Simulation summary

Q: What does DFT (PBE) give for a PtMg2Si(10-10) slab (P63/mmc, no. 194) (film thickness 7.4 Å) (remark: doubtful)?
A: The average DOS within approximately ±0.2 eV of the Fermi level is 0.436 states/eV per atom.

Q: What does DFT (PBE) give for a CuZrSiAs(100) slab (P4/nmm, no. 129) (film thickness 5.5 Å) (remark: doubtful: it includes the strain energy of another functional's geometry)?
A: The surface energy σ is 1.65 J/m2.

Task: estimate the r2SCAN meta-GGA result for MoHfO5 (Pmc21, no. 26).
Answer: volume per atom 16.9 Å3/atom

Q: What does DFT-LDA give for MnAu2Al (Fm-3m)?
A: The calculated VBM–CBM gap is 0.00 eV.

Q: What does PET-OMAD-S (machine-learned potential) give for N substituting for Ge in ordered Ge0.125Si0.875 (Pm, no. 6) (1 out of 4)?
A: The energy of substitution is 0.53 eV.

Q: What does r²SCAN+rVV10 give for a neutral Pt vacancy in PtSn2S3Se3 (Cm, no. 8) (supercell of 36 atoms)?
A: The calculated largest spacing between adjacent energy levels near the Fermi level is 0.905 eV and the calculated E_gap (HOMO-LUMO) is 0.000 eV.

Task: estimate the DFT (PBE) result for M'-type TaYO4.
Answer: volume per atom 12.5 Å3/atom
Measurements on TaYO4 (P2/c) find a volume of 12.25 Å³/atom (diffraction).

Task: estimate the MACE-MPA-0 (machine-learned potential) result for LiLa5Si4 (Amm2).
Answer: Hill shear modulus 25.81 GPa, Young's modulus (Voigt–Reuss–Hill average) 66.44 GPa and maximum zone-centre vibrational frequency of the computational cell 328.5 1/cm

Q: What does r2SCAN meta-GGA give for HfCeO4 (P4/mmm, no. 123)?
A: The calculated VBM–CBM gap is 2.09 eV.

Task: estimate the DFT (PBE) result for Nb2Cr2CN (P4mm).
Answer: average DOS within approximately ±0.4 eV of the Fermi level 0.472 states/eV per atom

Task: estimate the SevenNet-0 (machine-learned potential) result for Sr2TaTiO6 (Fm-3m).
Answer: incompressibility 163 GPa

Q: What does DFT (PBE) give for Al2GaBAs4 (P-42m)?
A: The volume per atom is 21.0 Å3/atom.

Task: estimate the DFT (PBEsol) result for GaScMgO4 (R3m, no. 160).
Answer: lowest optical phonon frequency at Γ (imaginary shown as negative) 119.3 1/cm

Task: estimate the r²SCAN+D3(BJ)-ATM+SOC result for ordered Hf0.5Ti0.5Si (Pmc21, no. 26) (remark: doubtful: it includes the strain energy of another functional's geometry).
Answer: formation energy per atom -0.83 eV/atom

Task: estimate the DFT (PBE) result for a rock salt YN(001) slab (film thickness 7.4 Å).
Answer: E_vac − E_CBM 2.82 eV

Task: estimate the PBE+U result for Ba substituting for Sr in SrCrO4 (P21/c) (1 in 4).
Answer: calculated largest spacing between adjacent energy levels near the Fermi level 2.962 eV and calculated E_gap (HOMO-LUMO) 2.962 eV
Measurements on undoped SrCrO4 (P21/c) find a band gap of 2.44 eV.

Task: estimate the DFT (PBEsol) result for a (110) film of ScInN2 (about 9 Å thick ({100} on the underlying cubic axes), with Y for the outermost Sc).
Answer: work function Φ 3.37 eV

Q: What does HSE06@PBE give for the (100) surface of monoclinic GaAlO3 (C2/m) (11.8 Å film)?
A: The calculated VBM–CBM gap is 5.07 eV.
In the lab, GaAlO3 (alloy, R-3c) shows a band gap of 6.45 eV (film, XPS energy-loss onset).

Task: estimate the DFT (PBEsol) result for the (001) surface of monoclinic ZrO2 (P21/c) (5.2 Å film).
Answer: E_vac − E_CBM 3.20 eV
In the lab, ZrO2 (phase not stated) shows an electron affinity of 2.5 eV.

Task: estimate the DFT (PBEsol) result for rock-salt LaTe (Fm-3m).
Answer: volume per atom 32.6 Å3/atom
Measurements on LaTe (Fm-3m) find a volume of 32.91 Å³/atom (diffraction).

Q: What does DFT (PBEsol) give for a (110) film of NiPt (about 8 Å thick ({100} on the underlying cubic axes), with Cu for the outermost Pt)?
A: The magnetic moment per atom is 0.41 μB per atom.

Task: estimate the vdW-DF result for rhombohedral Sb.
Answer: average DOS within approximately ±0.4 eV of the Fermi level 0.221 states/eV per atom

Q: What does SCAN give for Pt4MoTaSi6 (Pm, no. 6)?
A: The average DOS within approximately ±0.4 eV of the Fermi level is 0.217 states/eV per atom.

Q: What does DFT (PBEsol) give for the (110) surface of AlSb (F-43m) (13.1 Å film)?
A: The ⟨d_NN⟩ is 2.661 Å, the distance between the top and bottom atomic planes of the slab is 11.47 Å and the minimum atomic pair distance r_min is 2.645 Å.